Computed values

With PET-MAD-S 1.6 (machine-learned potential), we obtain for Ag3Al2InSe6 in I-4 (pressure: 6 GPa) a cell volume per atom of 23.4 Å^3/atom.
With r2SCAN, we obtain for SeTe4Zn5 in Cm (+2% uniaxial strain parallel to [001]) a cell volume per atom of 27.6 Å^3/atom.
With PBEsol, we obtain for AlAs4B4N in R3m (pressure: 5 GPa) a cell volume per atom of 12.9 Å^3/atom.
With r2SCAN, we obtain for HgMgS2Se2Zn2 in Cm a cell volume per atom of 23.5 Å^3/atom.
With PBEsol, we obtain for FeMn3Pd4 in P2/m a cell volume per atom of 14.1 Å^3/atom.
Calculations on GaP2Zr6 in P-62m with r2SCAN yield a cell volume per atom of 19.4 Å^3/atom.
With CHGNet 0.3.0 (machine-learned potential), we obtain for As2V3 in P4/m (biaxial ε∥ = -4.5%, (110) plane) a cell volume per atom of 14.3 Å^3/atom. In experiments on unstrained As2V3 (P4/m), the volume is 14.78 Å³/atom (diffraction).
With r2SCAN, we obtain for FeGaMnW in P4_222 (pressure: 10 GPa) a cell volume per atom of 12.1 Å^3/atom.
With r2SCAN+D3(BJ), we obtain for Hf3Te2 in I4/mmm (biaxial ε∥ = +2.4%, (001) plane) a cell volume per atom of 25.4 Å^3/atom.
Calculations on TaNb9 in P4/mmm (+1% biaxial strain in the (001) plane) with MACE-MPA-0 (machine-learned potential) yield a cell volume per atom of 18.4 Å^3/atom.
With SevenNet-l3i5 (machine-learned potential), we obtain for Hf2TiVO8 in Pmm2 (at 4.5 GPa) a cell volume per atom of 12.6 Å^3/atom.
Calculations on AlNi in C2/m (biaxial ε∥ = +1.5%, (001) plane) with PBEsol yield a cell volume per atom of 12.9 Å^3/atom. In experiments on unstrained AlNi (Pm-3m), the volume is 11.96 Å³/atom (diffraction).
Calculations on Al4CoCu2 in C2/m (biaxial ε∥ = +1%, (001) plane) with MACE-MPA-0 (machine-learned potential) yield a cell volume per atom of 13.6 Å^3/atom.
With r2SCAN, we obtain for CoPd3 in Cmmm a cell volume per atom of 14.2 Å^3/atom.
Calculations on Ag2Ni in C2/m (pressure: 16 GPa) with PET-OMat-S (machine-learned potential) yield a cell volume per atom of 13.8 Å^3/atom.
Calculations on F6PbSr in R-3 with GAM yield a cell volume per atom of 23.0 Å^3/atom. Experimentally, F6PbSr (P42/mmc) has a volume of 15.20 Å³/atom (diffraction).